Calculated properties

Compound	Space group	System	Functional	Remark	Volume [Å³ per atom]	lab value
CoNi$_{3}$	#139	-	GGA-PBEsol	-	10.4	-
CsAgZnSe$_{2}$	#67	-	r²SCAN	-	29.4	-
Nb$_{7}$Ni	#166	+0.5% [11$\bar{2}$0] uniaxial strain	PET-OMat-S (machine-learned potential)	-	17.5	-
monoclinic YHO$_{2}$	-	-	MACE-MPA-0 (machine-learned potential)	-	11.4	-
MnCrP$_{2}$	#194	-	PET-OMat-S (machine-learned potential)	-	12.4	-
Ta$_{2}$MoS$_{2}$Se$_{4}$	#156	-	rev-vdW-DF2	-	21.2	-
MgInSnBi	#99	-	SevenNet-l3i5 (machine-learned potential)	-	27.4	-
alpha-TeO$_{2}$	#92	+2% biaxial strain parallel to (001)	SCAN+rVV10	-	14.9	unstrained TeO2 (P41212): volume = 14.66 Å³/atom (diffraction)
Cs2ThCl6	Fm-3m	-	HSE	-	37.1	Cs2ThCl6 (P-3m1): volume = 33.68 Å³/atom (diffraction)
Sn$_{2}$STe	#166	-	DFT-LDA	-	26.3	-
Pd$_{7}$Cd	#225	-	PET-MAD-S 1.6 (machine-learned potential)	-	15.3	-
CsCl-type CoSi	-	+0.8% [001] uniaxial strain	r²SCAN	-	10.6	-
Li14MnCuO9	P3	+1% biaxial strain in the (0001) plane	GGA-PBEsol	-	9.2	-
MgZn$_{2}$O$_{3}$	#164	+1.6% biaxial strain parallel to (0001)	r²SCAN	-	9.8	-
tetragonal UPd2Si2	I4/mmm	under biaxial strain of +2.4% in the (001) plane	DFT-LDA	-	16.4	unstrained UPd2Si2 (I4/mmm): volume = 17.67 Å³/atom (diffraction)
Y$_{2}$Pd$_{6}$In	#164	-	GGA-PBEsol	-	18.3	-
C$_{2}$Cl$_{4}$N$_{3}$P	#63	pressure: 1 GPa	r²SCAN+D3(BJ)	-	18.1	-
SnIn$_{2}$GeP$_{4}$	#42	-	GGA-PBEsol	-	23.4	-
CdTiO$_{3}$	#140	-	optPBE-vdW	-	11.5	CdTiO3 (Pna21): volume = 11.03 Å³/atom (diffraction)
Cu$_{4}$I$_{3}$Cl	#215	-0.5% biaxial strain parallel to (001)	GGA-PBEsol	-	24.2	-
KLaSn2O6	P4/mmm	-	MACE-MPA-0 (machine-learned potential)	-	13.8	-
Sc$_{3}$YGaN$_{5}$	#44	-	rMS-RPBEl	doubtful: the cell isn't fully relaxed	12.0	-
Hf$_{3}$Zr$_{3}$GaBi$_{2}$	#189	+3% biaxial strain parallel to (11$\bar{2}$0)	GGA-PBEsol	-	22.5	-
CrCo$_{2}$	#8	pressure: 4 GPa	GGA-PBEsol	-	10.1	-
Ge3TeSSe4	P3m1	-	r²SCAN+D3(BJ)	-	23.2	-
Hf4Co2NiIr	Pmm2	-	r²SCAN	-	16.2	-
orthorhombic RuB$_{2}$	-	-	r²SCAN	-	9.0	volume = 8.97 Å³/atom (diffraction)
LaCoInGaBi	#1	-	r²SCAN	-	24.6	-
Ni$_{3}$AlAg$_{2}$Cu$_{9}$	#8	-	EAM (force field)	-	12.9	-
SrAlBr6	Fm-3m	-	MACE-MPA-0 (machine-learned potential)	-	43.8	-
GaAl3P3Bi	R3m	-	HISS+SOC	-	22.6	-
RbCNS	Pbcm	-	GGA-PBEsol	-	22.8	-